| crystal | space group | case | theory | result | measured |
|---|---|---|---|---|---|
| NaLiMoO4 | Imma | - | r²SCAN | high-frequency dielectric constant ε_∞ 3.01; lowest optic-mode frequency ω_opt,min 100 cm⁻¹; highest optical phonon frequency for q → 0 including the nonanalytic term 927 cm⁻¹; vibrational frequency of lithium moving in phase with its own copies 258 cm⁻¹ | - |
| ZrO(C₄O₄) | P4/m, no. 83 | - | r²SCAN, of the electrons alone, at long wavelengths | refractive index 1.876; birefringence 0.225 | - |
| NbHSe₂ | P6₃/mmc, no. 194 | - | r²SCAN | maximum eigenvalue of the hole effective-mass tensor 1.38 m₀; energy separation to the next band at the valence band maximum 0.37 eV; closest approach in energy of the next band to the lowest conduction band in the vicinity of the CBM 0.38 eV; minimum energy spacing between the highest and second-highest valence bands near the band edge 0.14 eV; r²SCAN mean in-plane hole mass 0.96 m₀ | - |
| K₅BiWO₄ | R3̄m, no. 166 | - | r²SCAN | magnetic moment per atom 0.0 μ_B/atom | - |
| NbSbO₄ | C2/c, no. 15 | - | r²SCAN | calculated energy gap 1.9 eV | NbSbO4 (Pna21): band gap = 3.1 eV (powder, diffuse reflectance) |
| Ba₈Hf₇TiO₂₄ | P4mm, no. 99 | - | HSE | calculated energy gap 4.6 eV | - |
| Hg₂Mo₂O₇ | P1̄, no. 2 | - | r²SCAN with independent particles and HSE06's gap, at 589 nm | optical birefringence at λ = 589 nm (provided ħω is below the direct bandgap) 0.300; refractive index n at 589 nm (below the direct band gap) 2.43 | - |
| SrSbH | P2₁/m, no. 11 | - | r²SCAN+rVV10 | energy above the lowest-energy combination of other phases 93 meV atom⁻¹; density of states at the Fermi level 0.13 per eV per atom | - |
| LiGe₂As₃ | Cc, no. 9 | - | r²SCAN | mass per unit volume 4.56 g/cm3; atomisation energy per atom 3.20 eV per atom | - |
| PbBi₂O₄ | Cmc2₁, no. 36 | - | r²SCAN+rVV10 | volume per atom 18 Å^3/atom | - |
| Li₂ZnSe₂ | P2/m, no. 10 | - | r²SCAN+rVV10 | static dielectric constant κ 17 | - |
| Rh₂H₃ | P4̄m2, no. 115 | - | r²SCAN | volume per atom 8 Å^3/atom | - |
| LiAl₂SbSe₂ | I4̄m2, no. 119 | - | r²SCAN+rVV10, averaged at 300 K | mean hole effective mass m_h* 0.522 m₀ | - |
| Pd5GaSb | P4/mmm | - | a learned potential, harmonic, on a structure that the potential relaxed and DFT didn't | frequency of the softest zone-centre optic mode with a machine-learning interatomic potential (negative when imaginary) 93 cm⁻¹; ML-potential frequency of the top Gamma-point phonon excluding the LO shift 238 cm⁻¹; lowest phonon frequency at cell-doubling wavevectors from a machine-learning potential (negative if imaginary) -36 cm⁻¹; frequency of the most unstable phonon mode with a machine-learned interatomic potential (negative, or 0 if all modes are stable) -36 cm⁻¹; highest phonon wavenumber calculated with a machine-learning force field 274 cm⁻¹ | - |
| Pb2Al2Te5 | P-3m1 | - | r²SCAN+rVV10 | volume per atom 34 Å^3/atom | - |
| O3-NaRhO₂ | - | temperature: 300, grain: 20 | r²SCAN | highest principal lattice thermal conductivity (LTC) at 300 K from an r2SCAN phonon BTE calculation 56.87 W/m-K; lattice contribution to the thermal conductivity along the least conducting axis at 300 K, calculated by solving the BTE with the r²SCAN functional 9.65 W/m-K; max/min LTC anisotropy at 300 K (DFT-r2SCAN + BTE) 5.89; isotropic average of the lattice thermal conductivity tensor at 300 K without isotopic disorder (phonon Boltzmann equation, r2SCAN meta-GGA) 41.17 W/m-K; r2SCAN Boltzmann-equation mean phonon linewidth relative to frequency at 300 K 1.0 %; proportion of κ_L due to wave-like phonon tunnelling at 300 K (Boltzmann equation, r2SCAN) 0.0 % | - |
| LiAuSe | Cmme | - | r²SCAN+rVV10 | magnetic moment per atom 0.0 μ_B/atom | - |
| LiPd₂CuH | P4/mmm, no. 123 | - | r²SCAN | volume per atom 11 Å^3/atom | - |
| DyRhBi | F4̄3m, no. 216 | - | r²SCAN | mass per unit volume 10.87 g/cm3; energy above the lowest-energy combination of other phases -27 meV atom⁻¹; density of states at the Fermi level 0.95 per eV per atom | - |
| ThAsPo₃ | P4/nmm, no. 129 | - | r²SCAN+rVV10 | mass per unit volume 9.54 g/cm3; energy above the lowest-energy combination of other phases 68 meV atom⁻¹; atomisation energy per atom 4.01 eV per atom; density of states at the Fermi level 0.31 per eV per atom | - |
| PaRhPb | F4̄3m, no. 216 | - | PBEsol, quasi-harmonic to first order | average linear thermal expansion coefficient at 300 K (PBEsol) 10.3 ppm/K; linear thermal expansivity α averaged from 300 K to 1000 K using the PBEsol functional 10.7 ppm/K; thermodynamic Gruneisen parameter γ_th from PBEsol at T = 300 K 2.26; PBEsol thermal pressure coefficient at 300 K 3.93 MPa/K | - |
| Ba2BiSbO6 | R-3 | - | HSE | enthalpy of formation -2.0 eV per atom | - |
| NaAuBi | P6̄m2, no. 187 | - | LDA | volume per atom 23 Å^3/atom | - |
| WReRuAl | F4̄3m, no. 216 | - | time-dependent r²SCAN | energy loss at the strongest EEL peak by time-dependent density functional theory 25.6 eV | - |